Simulation summary

Crystal	Space group	Case	Method	Result	measured
WCrSr2O6 double perovskite	I4/m	-	r2SCAN+U	maximum magnetic moment on an individual atom 2.33 μ_B; saturation magnetization 0.00 T; energy advantage of parallel spin alignment over the best alternative arrangement -55 meV per magnetic atom	-
alpha-SnSe	Pnma	-	r²SCAN	clamped-ion permittivity ε_∞ computed with the r2SCAN functional 18.97	electronic permittivity 16 (single crystal, along c, 295 K, far-infrared reflectance)
Na3SbTe4	I-43m	-	r2SCAN+rVV10	formation energy -0.63 eV per atom	-
MnFeO3	C2	-	PBE+U	maximum magnetic moment on an individual atom 3.80 μ_B; saturation magnetization 0.00 T; energy advantage of parallel spin alignment over the best alternative arrangement -125 meV per magnetic atom	-
hexagonal Ni3MgB2	P6/mmm	no spin	r²SCAN	computed band gap 0.00 eV	-
post-perovskite Mn2O3	-	-	r²SCAN	calculated density 5.61 g/cm3; energy relative to the most stable decomposition products 89 meV atom⁻¹; cohesive energy (E_coh) 4.98 eV per atom	Mn2O3 (Ia-3): density 4.81 g/cm³ (given as specific gravity); Mn2O3 (phase not stated): cohesive energy 4.71 eV per atom (heats of formation)
cubic Sn4Cu4Sc3	P-43m	-	GGA-PBE	computed band gap 0.00 eV	-
orthorhombic Si2H6S	Pnn2	-	r2SCAN+D4	mean atomic volume 13.7 Å^3/atom	Si2H6S (Pbcn): volume 14.48 Å³/atom (diffraction)
double perovskite OsPr2LiO6	-	-	r²SCAN	shear elastic modulus 58 GPa; elastic modulus (E) 150 GPa	-
orthorhombic TcLaO2N	P2_12_12_1	-	r²SCAN	mean atomic volume 12.6 Å^3/atom	-
tetragonal SnRhBaF	P4/nmm	-	r²SCAN	calculated density 6.74 g/cm3; energy relative to the most stable decomposition products 19 meV atom⁻¹; cohesive energy (E_coh) 4.87 eV per atom; electronic DOS g(E_F) 0.15 per eV per atom	-
rhombohedral Ni6Co9Fe2Y2	R-3m	-	r²SCAN	net magnetization 1.24 μB/atom	-